First-principles data

AlIn₂As₃ (Cmcm) was studied in MACE-MPA-0 (machine-learned potential), where its volume equals 21.8 Å³ per atom.

Within r²SCAN, Tl₃ZnAsSe₄ (P1) (+0.5% biaxial strain in the (001) plane) is found to have a volume of 29.4 Å³ per atom.

Within vdW-DF-C09, Cd4Mg3ZnS2Te6 (Cm) is found to have an orientationally averaged effective hole mass (harmonic average) of 0.292 m_e.

Within r²SCAN, Ga₂Mn₇O₆ (C2/m) is found to have an average DOS within approximately ±0.4 eV of the Fermi level of 0.360 states/eV per atom, a spin polarization ratio near the Fermi energy of 39.48 % and a max. atomic spin moment m_s of 3.953 μ_B.

TaW₃B₄ (Amm2) (+2% biaxial strain in the (100) plane) was studied in GGA-PBEsol, where its volume equals 10.7 Å³ per atom.

FeRbCs₂F₆ (I4/m) (spins alternating (001) planes) was studied in GGA-PBEsol, where its volume equals 19.3 Å³ per atom.

Within LDA, InSb (Cmcm) (-1% biaxial strain in the (100) plane) is found to have an average DOS within approximately ±0.4 eV of the Fermi level of 0.385 states/eV per atom, an E_strained − E_unstrained of 2.066 meV atom⁻¹ and an avg. in-plane stress (+ = tension) of -1.321 GPa.

Experimentally, C5H3I2N (Fmm2) has a volume of 16.30 Å³/atom (148 K, diffraction). C₅H₃I₂N (Fmm2) was studied in r2SCAN+D3(BJ), where its volume equals 16.1 Å³ per atom.

Within LDA, Co4PtNi3 (C2/m) is found to have a magnetic moment per atom of 1.09 Bohr magnetons per atom.

Within BEEF-vdW, Mg2Sc6O (Fm-3m) is found to have a Poisson's ratio (Voigt–Reuss–Hill average) of 0.229, a polycrystalline longitudinal sound velocity of 6.317 km s⁻¹, a polycrystalline transverse sound velocity of 3.747 km s⁻¹ and an elastic Debye temperature θ_D of 448.1 K.

Within r²SCAN, BiNbO4 (Cmcm) (on the lattice of BiVO4) is found to have an absorption edge at α = 10 μm⁻¹ of 4.050 eV, a 589 nm reflectivity of 15.08 %, a refractive index at a wavelength of 589 nm of 2.270, an optical extinction coefficient at a wavelength of 589 nm of 0.000, a refractive index at a wavelength of 193 nm of 2.411 and an optical extinction coefficient at a wavelength of 193 nm of 1.193.

Co₂Ag₂In₃Sb₃ (P3m1) (-3.6% uniaxial strain along [1-100]) was studied in r2SCAN+SOC (remark: doubtful), where its E_strained − E_unstrained equals 5.088 meV atom⁻¹.

Within r²SCAN, NbTaB₃ (Amm2) (+1.5% uniaxial strain along [010]) is found to have a volume of 10.1 Å³ per atom.

Within HSE, Rb2LaYO4 (P2/m) is found to have a theoretical minimum direct band gap of 4.606 eV and a median optical transition energy E_med of 10.90 eV.

Within HSE, ZnHgCd₂Se₄ (Amm2) is found to have a volume of 27.6 Å³ per atom.

LiAgBa₂Te₂F₂ (P-4m2) (+6.75% shear strain between [001] and [100]) was studied in r²SCAN, where its median optical transition energy E_med equals 5.326 eV, its E_strained − E_unstrained equals 10.12 meV atom⁻¹ and its shear stress σ_s equals 1.925 GPa.

Within SCAN, CuBSi₄N₄ (P-43m) (remark: doubtful: it includes the strain energy of another functional's geometry) is found to have an E_form of 1.22 eV per atom.

SiSn (Cm) (-1.5% biaxial strain in the (001) plane) was studied in r²SCAN, where its a-axis lattice constant equals 11.52 angstrom, its unit cell dimension b equals 4.172 angstrom, its lattice parameter c equals 14.38 angstrom, its volumetric mass density equals 4.232 g/cm³, its average nearest-neighbor distance ⟨d_NN⟩ equals 2.483 angstrom and its smallest first-neighbour distance of tin equals 2.503 angstrom.

Within PET-OMat-S+D3(BJ) (machine-learned potential), Al₃Ga₃As₂Sb₄ (P3m1) is found to have a volume of 27.1 Å³ per atom.

Mg2ZrTiO6 (R3) (-1.2% biaxial strain in the (11-20) plane) was studied in GW (G₀W₀@PBEsol), where its theoretical energy band gap equals 5.75 eV.

NiCo₃ (I4/mmm) was studied in GGA-PBEsol, where its average DOS within approximately ±0.2 eV of the Fermi level equals 1.015 states/eV per atom, its spin polarization ratio near the Fermi energy equals -71.51 % and its max. atomic spin moment m_s equals 1.698 μ_B.

Within GGA-PBEsol, CuAuY₂ (Fm-3m) is found to have an elastic stiffness c44 of 39.00 GPa, a Poisson's ratio (Voigt–Reuss–Hill average) of 0.322, a polycrystalline longitudinal sound velocity of 3.999 km s⁻¹, a polycrystalline transverse sound velocity of 2.050 km s⁻¹ and an elastic Debye temperature θ_D of 246.5 K.

Within HSE, UCuP2 (I4/mmm) (+4.5% biaxial strain in the (001) plane, other dimensions held) is found to have a theoretical energy band gap of 0.00 eV.

Within MACE-MPA-0 (machine-learned potential), Fe₅B₂Si (I4/mcm) (+0.8% uniaxial strain along [100]) is found to have a volume of 9.6 Å³ per atom.

Within r²SCAN, Co₄SrBaP₈ (P4/mmm) (at 12 GPa) is found to have an average DOS within approximately ±0.4 eV of the Fermi level of 0.509 states/eV per atom.

Within WC, NbPt3 (Pmmn) is found to have an average DOS within approximately ±0.2 eV of the Fermi level of 0.602 states/eV per atom.

BaPbAsCl (Pmm2) was studied in BEEF-vdW (remark: doubtful), where its ⟨v_F⟩ equals 3.042 10⁵ m/s.

ZnCdMg₂S₄ (P3m1) was studied in MACE-MPA-0 (machine-learned potential), where its volume equals 23.2 Å³ per atom.

Within GGA-PBEsol, Ga₂AgCuMn₄ (Pm) is found to have an average DOS within approximately ±0.2 eV of the Fermi level of 0.587 states/eV per atom.

Experiment gives Mo0.5Ru0.5 (alloy) a band gap of 0 eV (a metal, no gap). Within HSE12s, MoRu (R-3m) is found to have a theoretical energy band gap of 0.00 eV.

Within r²SCAN, SnGa₂MgN₄ (Pmm2) is found to have a volume of 12.1 Å³ per atom.

AlGaS2Te (Imm2) was studied in HSE, where its total-energy difference E − E(ordered Pmm2) equals -0.174 meV atom⁻¹.